## LaCsCl4 [#166]
SevenNet-0 (machine-learned potential) results
volume: 34.6 Å³ per atom

## Chevrel-phase Mo6BaS8
PET-OMat-S (machine-learned potential) results
volume: 20.2 Å³ per atom
expt.: volume = 19.54 Å³/atom (177 K, diffraction)

## cubic CaF2, uniaxial strain ∥ [110]: +1.5%
PBE results
volume: 14.1 Å³ per atom
expt.: unstrained CaF2 (Fm-3m): volume = 13.59 Å³/atom (298 K, diffraction)

## Cu2Pt [#164], biaxially strained by +1.5% in the (0001) plane
PBE results
volume: 13.7 Å³ per atom

## VCoHfSi2 [#119]
PBE results
volume: 14.7 Å³ per atom

## wurtzite CdTe [#186]
PET-OMat-S (machine-learned potential) results
volume: 36.4 Å³ per atom
expt.: CdTe (F-43m): volume = 34.01 Å³/atom (diffraction)

## W2LiO4 [#227], pressure: 6 GPa
PBEsol results
volume: 9.9 Å³ per atom

## B1 ZrN
PBE results
volume: 12.2 Å³ per atom
expt.: volume = 11.99 Å³/atom (diffraction)

## VPbS3 [#221]
PBEsol results
volume: 19.5 Å³ per atom

## Ti8C5 [#166]
r2SCAN results
volume: 12.4 Å³ per atom

## Al2Ga [#164]
PBEsol results
volume: 16.7 Å³ per atom

## Hf3GeSi2N8 [#6]
PBEsol results
volume: 13.2 Å³ per atom

## KCuO [I4/mmm]
PBEsol results
volume: 19.1 Å³ per atom
expt.: volume = 19.82 Å³/atom (diffraction)

## SnGe2O6 [#5]
PET-OMat-S (machine-learned potential) results
volume: 15.6 Å³ per atom

## ZrMo5N6 [C2/m]
PBEsol results
volume: 10.1 Å³ per atom

## Ge2SnN4 [P21/m]
PET-MAD-S 1.6 (machine-learned potential) results
volume: 13.7 Å³ per atom